{"compound": "Hf6Zr2C", "space_group": "Pmn21", "method": "r²SCAN", "computed E_gap [eV]": 0.0}
{"compound": "Gd₂FeCrO₆", "space_group": "P2₁/c, #14", "method": "r2SCAN+U", "computed E_gap [eV]": 2.0, "experiment": "Gd2FeCrO6 (monoclinic double perovskite, P21/c): band gap = 2.0 eV (nanostructure, UV-visible absorbance)"}
{"compound": "GeMo2N4", "space_group": "R3m", "method": "r²SCAN", "computed E_gap [eV]": 0.0}
{"compound": "AmCo2", "space_group": "I41/amd", "method": "r²SCAN", "computed E_gap [eV]": 0.0}
{"compound": "Ba2YNbO6", "space_group": "Fm-3m", "method": "DD-r2SCANH with spin-orbit coupling", "computed E_gap [eV]": 5.4, "experiment": "band gap = 3.8 eV (powder, diffuse reflectance)"}
{"compound": "BaSr₃Pt₅", "space_group": "Pbcm, #57", "method": "r²SCAN", "computed E_gap [eV]": 0.0}
{"compound": "SrMnGe", "space_group": "P4/mmm, #123", "method": "r²SCAN", "computed E_gap [eV]": 0.0}
{"compound": "Ca₃ScPS₃", "space_group": "P4/mmm, #123", "method": "HSE06", "computed E_gap [eV]": 0.8}